La5Ga3 (P4/ncc): calculated and measured properties

Volume
- calculated, r2SCAN: 30.07 Å³/atom
- lab: 30.02 Å³/atom (diffraction)